Simulation summary

At the HSE06@PBE level, tetragonal cadmium mercury zinc telluride (CdHgZn2Te4) (I-4, no. 82) (uniaxial [110] strain of +1.5%) shows a calculated bandgap of 1.28 eV. At the DFT (PBE) level, tetragonal intermetallic CoAgAl2 (P4/mmm, no. 123) shows a calculated bandgap of 0.00 eV. According to DFT (PBE), trigonal sodium cobalt manganese oxide (Na2CoMnO4) (P-3m1, no. 164) has a calculated bandgap of 0.00 eV. According to PW91, GeZrO3 (Amm2) has a calculated bandgap of 2.53 eV. At the DFT (PBEsol) level, hexagonal intermetallic Co5Cu (P-6m2, no. 187) (under biaxial strain of +3% in the (0001) plane) shows a calculated bandgap of 0.00 eV. According to PBEsol0, rhombohedral gallium indium oxide (GaInO3) (R-3, no. 148) has a calculated bandgap of 4.03 eV. Measurements on GaInO3 (β-Ga2O3 type, C2/m) find a band gap of 3.3 eV (approximate). At the vdW-DF level, LuCuO2 (R-3m) (at 1.5 GPa) shows a calculated bandgap of 2.31 eV. At the HSE06 hybrid DFT level, an ultrathin sheet of zinc tungsten oxide (ZnWO4) (both in-plane lattice constants changed by -1%) shows a calculated bandgap of 5.14 eV. At the DFT-LDA level, tetragonal intermetallic InBi (P4/nmm, no. 129) shows a calculated bandgap of 0.00 eV. According to vdW-DF-C09, orthorhombic gold selenide (Au2Se3) (Fdd2, no. 43) (remark: doubtful: it relaxed to a cell whose proportions differ from the given one's by over 8%) has a calculated bandgap of 0.00 eV. According to PBE0@PBE, tetragonal indium aluminum nitride (In2AlN3) (I-4m2, no. 119) has a calculated bandgap of 1.97 eV. At the HSE06@PBE level, monoclinic zirconium platinum sulfide (ZrPtS4) (C2/m, no. 12) (under biaxial strain of -1.5% in the (100) plane) shows a calculated bandgap of 1.00 eV. According to HSE06@PBE, hexagonal WO3 (P6/mmm) has a calculated bandgap of 2.19 eV. Experiment gives WO3 (hexagonal, P6/mmm) a band gap of 2.74 eV (nanostructure, UV-vis diffuse reflectance). According to DFT (PBE), Ta3NbO10 (Pm) (+1.6% biaxial strain in the (001) plane) has a calculated bandgap of 2.12 eV. According to DFT-LDA, monoclinic ordered SnS0.75Se1.25 (Cm, no. 8) (under biaxial strain of -1% in the (100) plane) has a calculated bandgap of 0.52 eV. According to HSE06@PBE, rhombohedral ordered Ga1.5Al0.5O3 (R3, no. 146) has a calculated bandgap of 4.67 eV. When Ga1.5Al0.5O3 (alloy, monoclinic beta, C2/m) is measured, the band gap is 5.15 eV (film, XPS energy loss onset). At the PBE+D3(BJ) level, monoclinic vanadium chloride (VCl2) (C2/m, no. 12) ([010], [001] shear strain component = +4.5%) shows a calculated bandgap of 1.32 eV. According to r2SCAN meta-GGA, Co4HfZrV4 (Cmmm) has a calculated bandgap of 0.00 eV. According to GW (G0W0 from PBE), hexagonal tin molybdenum sulfide (SnMoS4) (P-6m2, no. 187) (uniaxial ε_[0001] = +4.5%, ε_⊥ = 0) has a calculated bandgap of 0.52 eV. According to AM05, monoclinic ordered Sc0.5In0.5N (Pm, no. 6) (uniaxial [100] strain of -1.5%) has a calculated bandgap of 1.38 eV. According to PBE0, monoclinic YScSi2O7 (C2, no. 5) (under biaxial strain of +1% in the (010) plane) has a calculated bandgap of 7.51 eV. At the DFT (PBE) level, beta-GaAlO3 (C2/m) (+3% uniaxial strain along [010], other dimensions held) shows a calculated bandgap of 2.85 eV. Experiment gives GaAlO3 (alloy, R-3c) a band gap of 6.45 eV (film, XPS energy-loss onset). According to HSE06@PBE, monoclinic magnesium calcium chloride (Mg2CaCl6) (C2/m, no. 12) has a calculated bandgap of 6.64 eV. According to r2SCAN meta-GGA, monoclinic SiO2 (Cc, no. 9) has a calculated bandgap of 6.24 eV. Experimentally, SiO2 (phase not stated) has a band gap of 9.0 eV (indirect).